First-principles data

1. TaTi5 in No. 38: rSCAN N(E) within ~0.2 eV of EF 1.273 states/eV per atom
2. Co4FeZr in No. 216: DFT (r2SCAN) N(E) within ~0.2 eV of EF 0.746 states/eV per atom, spin polarization near EF -44.80 %, maximum local spin moment 3.107 Bohr magnetons, local orbital moment on the most magnetic species 0.075 Bohr magnetons
3. ZrCuP2 in No. 129, at 3 GPa: r²SCAN+D3(BJ)-ATM N(E) within ~0.2 eV of EF 0.305 states/eV per atom
4. Co3MnHf2 in No. 166, (0001) biaxial strain, ε = -1%: hybrid DFT (HSE06) N(E) within ~0.2 eV of EF 0.417 states/eV per atom, spin polarization near EF -11.05 %, maximum local spin moment 3.198 Bohr magnetons
5. CoPd3Ge2Si2 in P4mm, on the lattice of PtPd3Ge2Si2: DFT (PBEsol) (remark: doubtful: the average over energy may be far from the value at the Fermi level itself, and can even change the other way) N(E) within ~0.2 eV of EF 0.300 states/eV per atom
6. AgNiSr2 in No. 194, with the lattice vectors of Sr2NiCu: hybrid DFT (HSE06) N(E) within ~0.2 eV of EF 0.667 states/eV per atom
7. CaZn in Pnma: DFT (LDA) N(E) within ~0.2 eV of EF 0.779 states/eV per atom
8. WVZr in No. 74: DFT (r2SCAN) N(E) within ~0.2 eV of EF 1.197 states/eV per atom
9. NiPt4RuSi4 in No. 38, [100] axis strained by +1%, remaining dimensions unchanged: hybrid DFT (HSE06) N(E) within ~0.2 eV of EF 0.355 states/eV per atom
10. Cu3CdS3Se in No. 25: hybrid DFT (HSE06) N(E) within ~0.2 eV of EF 0.524 states/eV per atom
11. Co2B in No. 140, uniaxial strain ε = +1% along [110]: DFT (PBEsol) N(E) within ~0.2 eV of EF 1.066 states/eV per atom, spin polarization near EF -49.35 %, maximum local spin moment 0.965 Bohr magnetons, strain energy 0.794 meV per atom, uniaxial stress (+ tensile, − compressive) 2.929 GPa [measured: unstrained Co2B (tetragonal CuAl2-type, I4/mcm): ordered moment 0.8 μB (for Co)]
12. Mo3W in No. 11: DFT (r2SCAN) N(E) within ~0.2 eV of EF 0.784 states/eV per atom